{"formula": "Ru2Co5", "case": "(0001)-oriented film, around 14 Å thick, {111} surface in the parent cubic setting, substitutional Fe on the outermost Ru sites", "xc": "DFT-PBEsol", "density of states N(E) averaged over approximately EF ± 0.2 eV [states/eV per atom]": 1.347, "spin polarization near the Fermi level [%]": -72.69, "largest atomic spin magnetic moment [μB]": 2.616}
{"formula": "MgSc3Ir2", "case": "(110)-oriented film, around 9 Å in thickness, indices relative to the ordered structure's axes, outermost Ir exchanged for Ni", "xc": "DFT-r2SCAN", "remark": "doubtful", "density of states N(E) averaged over approximately EF ± 0.2 eV [states/eV per atom]": 0.650}
{"formula": "SrRhZnIn", "sg": "R3m", "xc": "HSEsol", "density of states N(E) averaged over approximately EF ± 0.2 eV [states/eV per atom]": 0.563, "mean magnitude of the group velocity on the Fermi surface [10⁵ m/s]": 4.303}
{"formula": "MgY3Ir2", "sg": "P4/mmm", "case": "(110)-oriented surface, 9.8 Å thick film", "xc": "r2SCAN+rVV10", "density of states N(E) averaged over approximately EF ± 0.2 eV [states/eV per atom]": 0.675}
{"formula": "LaRuSn", "case": "(001)-oriented film, around 10 Å in thickness, indices relative to the ordered structure's axes, outermost La exchanged for Ce", "xc": "SG4", "density of states N(E) averaged over approximately EF ± 0.2 eV [states/eV per atom]": 1.077}
{"formula": "Fe2Co", "sg": "I4/mmm", "case": "(110)-oriented surface, 7.9 Å thick film", "xc": "DFT-PBEsol", "density of states N(E) averaged over approximately EF ± 0.2 eV [states/eV per atom]": 0.762, "spin polarization near the Fermi level [%]": -51.08, "largest atomic spin magnetic moment [μB]": 2.777}
{"formula": "ZrNbSb", "sg": "I4/mmm", "xc": "DFT-PBEsol", "density of states N(E) averaged over approximately EF ± 0.2 eV [states/eV per atom]": 0.573}
{"formula": "TiTa2W2Mo4", "sg": "C2/m", "case": "(001) surface, 13.4 Å film", "xc": "DFT-HSE06", "density of states N(E) averaged over approximately EF ± 0.2 eV [states/eV per atom]": 0.538}
{"formula": "TiCo4Ge6", "sg": "I-42m", "case": "(001)-oriented surface, 12.7 Å thick film", "xc": "DFT (LDA)", "density of states N(E) averaged over approximately EF ± 0.2 eV [states/eV per atom]": 0.620}
{"formula": "Pt2AuSn4", "case": "(0001) film, about 9 Å thick (on the ordered crystal's own axes), with Si for the outermost Sn", "xc": "WC", "remark": "doubtful", "density of states N(E) averaged over approximately EF ± 0.2 eV [states/eV per atom]": 0.538}
{"formula": "Ta4NbW", "sg": "P4/mmm", "case": "(110) surface, 4.6 Å film", "xc": "DFT-HSE06", "remark": "doubtful", "density of states N(E) averaged over approximately EF ± 0.2 eV [states/eV per atom]": 1.007}
{"formula": "V8Ru", "sg": "I4/mmm", "case": "(110)-oriented surface, 12.6 Å thick film", "xc": "DFT-r2SCAN", "density of states N(E) averaged over approximately EF ± 0.2 eV [states/eV per atom]": 1.216}
{"formula": "CuPtSb", "sg": "F-43m", "case": "(110)-oriented surface, 6.4 Å thick film", "xc": "AM05", "density of states N(E) averaged over approximately EF ± 0.2 eV [states/eV per atom]": 0.368}
{"formula": "TaNi6Cu5", "sg": "P2/m", "case": "(001)-oriented surface, 18.4 Å thick film", "xc": "r2SCAN+rVV10", "density of states N(E) averaged over approximately EF ± 0.2 eV [states/eV per atom]": 0.551}
{"formula": "BaAu3Ge", "sg": "I4mm", "case": "(100) surface, 9.5 Å film", "xc": "AM05", "density of states N(E) averaged over approximately EF ± 0.2 eV [states/eV per atom]": 0.457}
{"formula": "Nb2NiGe2", "sg": "C2/m", "case": "(100)-oriented surface, 4.3 Å thick film", "xc": "HSE12s", "remark": "doubtful", "density of states N(E) averaged over approximately EF ± 0.2 eV [states/eV per atom]": 0.460}
{"formula": "Rh5Zn", "case": "(101)-oriented film, around 10 Å thick, {331} surface in the parent cubic setting, substitutional Co on the outermost Rh sites", "xc": "DFT-HSE06", "density of states N(E) averaged over approximately EF ± 0.2 eV [states/eV per atom]": 0.555, "spin polarization near the Fermi level [%]": -1.28, "largest atomic spin magnetic moment [μB]": 2.416}
{"formula": "ZrAgAl", "sg": "Cmcm", "case": "(010)-oriented surface, 8.0 Å thick film", "xc": "DFT-PBEsol", "density of states N(E) averaged over approximately EF ± 0.2 eV [states/eV per atom]": 0.576}
{"formula": "Mn2Ni4Zn3", "sg": "C2/m", "case": "(100)-oriented surface, 11.2 Å thick film", "xc": "DFT-r2SCAN", "density of states N(E) averaged over approximately EF ± 0.2 eV [states/eV per atom]": 0.480, "spin polarization near the Fermi level [%]": -25.49, "largest atomic spin magnetic moment [μB]": 4.012}
{"formula": "Ti2PtAl3", "sg": "Cmmm", "case": "(010)-oriented surface, 12.0 Å thick film", "xc": "DFT-HSE06", "density of states N(E) averaged over approximately EF ± 0.2 eV [states/eV per atom]": 0.444}
{"formula": "Rh2AgSi", "sg": "P4/mmm", "xc": "optB86b-vdW", "density of states N(E) averaged over approximately EF ± 0.2 eV [states/eV per atom]": 0.471, "mean magnitude of the group velocity on the Fermi surface [10⁵ m/s]": 5.201}
{"formula": "TbCuSb2", "sg": "P4/nmm", "xc": "DFT-r2SCAN", "density of states N(E) averaged over approximately EF ± 0.2 eV [states/eV per atom]": 1.677, "spin polarization near the Fermi level [%]": -82.00, "largest atomic spin magnetic moment [μB]": 5.771, "measured": "ordered moment 7.8 μB (for Tb, at 1.4 K, by neutron diffraction, on a powder)"}
{"formula": "IrSn4", "sg": "Ccce", "case": "(010)-oriented surface, 11.5 Å thick film", "xc": "DFT-HSE06", "density of states N(E) averaged over approximately EF ± 0.2 eV [states/eV per atom]": 0.382}
{"formula": "YZn4Ga2", "sg": "Cmmm", "case": "(110)-oriented surface, 3.9 Å thick film", "xc": "MGGAC", "density of states N(E) averaged over approximately EF ± 0.2 eV [states/eV per atom]": 0.595}
{"formula": "LaCoPdSb2", "sg": "P4/nmm", "case": "(110)-oriented surface, 4.5 Å thick film", "xc": "DFT-PBEsol", "density of states N(E) averaged over approximately EF ± 0.2 eV [states/eV per atom]": 0.751}
{"formula": "PtCu5Zn6", "sg": "Immm", "case": "(001)-oriented surface, 11.5 Å thick film", "xc": "DFT-HSE06", "density of states N(E) averaged over approximately EF ± 0.2 eV [states/eV per atom]": 0.296}
{"formula": "MnRh3Pt", "sg": "P21/m", "case": "(010)-oriented surface, 5.7 Å thick film", "xc": "DFT-r2SCAN", "remark": "not the ground state; doubtful", "density of states N(E) averaged over approximately EF ± 0.2 eV [states/eV per atom]": 1.058, "spin polarization near the Fermi level [%]": 26.67, "largest atomic spin magnetic moment [μB]": 4.282}
{"formula": "In4SnTe5", "sg": "I4/mmm", "case": "(110)-oriented surface, 12.4 Å thick film", "xc": "DFT-r2SCAN", "density of states N(E) averaged over approximately EF ± 0.2 eV [states/eV per atom]": 0.423}
{"formula": "EuAu2Ge2", "sg": "I4/mmm", "case": "(100)-oriented surface, 4.4 Å thick film", "xc": "LDA+U+SOC", "density of states N(E) averaged over approximately EF ± 0.2 eV [states/eV per atom]": 0.589, "largest atomic spin magnetic moment [μB]": 6.736, "largest orbital moment magnitude on any atom [μB]": 0.017}
{"formula": "TiNbMnRu", "sg": "F-43m", "case": "(110)-oriented surface, 6.5 Å thick film", "xc": "DFT (LDA)", "density of states N(E) averaged over approximately EF ± 0.2 eV [states/eV per atom]": 0.992, "spin polarization near the Fermi level [%]": -28.50, "largest atomic spin magnetic moment [μB]": 2.312}
{"formula": "Ta2CrSe6", "sg": "C2/m", "xc": "MGGAC", "density of states N(E) averaged over approximately EF ± 0.2 eV [states/eV per atom]": 0.292, "spin polarization near the Fermi level [%]": -44.61, "largest atomic spin magnetic moment [μB]": 2.952}
{"formula": "V2Pt3", "sg": "I4/mmm", "case": "(110)-oriented surface, 5.7 Å thick film", "xc": "DFT-HSE06", "density of states N(E) averaged over approximately EF ± 0.2 eV [states/eV per atom]": 0.881}